We ran PBEsol ΔSCF, scaled to measurement on Sr2OI2 [No. 72] and found that its estimated position of the lowest-energy 4f–5d absorption of trivalent cerium is 3.14 eV. When CaBaI4 [No. 13] is calculated with r²SCAN+U ΔSCF, scaled to measurement, the estimated position of the lowest-energy 4f–5d absorption of trivalent cerium is 3.19 eV. We ran r²SCAN+U ΔSCF, scaled to measurement on SrCa(O2)2 [C2] and found that its estimated position of the lowest-energy 4f–5d absorption of trivalent cerium is 3.11 eV. When AlGdF6 [No. 225] is calculated with r²SCAN+U ΔSCF, scaled to measurement, the estimated position of the lowest-energy 4f–5d absorption of trivalent cerium is 4.53 eV. We ran r²SCAN+U ΔSCF, scaled to measurement on CaSr4O5 [No. 87] and found that its estimated position of the lowest-energy 4f–5d absorption of trivalent cerium is 2.50 eV. When Mg2CaBaP2F2 [No. 129] is calculated with r²SCAN+U ΔSCF, scaled to measurement, the estimated position of the lowest-energy 4f–5d absorption of trivalent cerium is 2.66 eV. When Ta2Sr4O9 [No. 165] is calculated with PBEsol ΔSCF, scaled to measurement, the estimated position of the lowest-energy 4f–5d absorption of trivalent cerium is 3.03 eV. When BaThP2O8 [No. 15] is calculated with r²SCAN+U ΔSCF, scaled to measurement, the estimated position of the lowest-energy 4f–5d absorption of trivalent cerium is 4.61 eV. We ran PBEsol ΔSCF, scaled to measurement on yttrium orthoaluminate [No. 185] and found that its estimated position of the lowest-energy 4f–5d absorption of trivalent cerium is 2.98 eV. When Gd2B4O9 [No. 2] is calculated with PBEsol ΔSCF, scaled to measurement, the estimated position of the lowest-energy 4f–5d absorption of trivalent cerium is 4.11 eV. We ran r²SCAN+U ΔSCF, scaled to measurement on SrCa2O3 [P-3m1] and found that its estimated position of the lowest-energy 4f–5d absorption of trivalent cerium is 2.42 eV. When KGdC2O6 [No. 15] is calculated with r²SCAN+U ΔSCF, scaled to measurement, the estimated position of the lowest-energy 4f–5d absorption of trivalent cerium is 3.50 eV.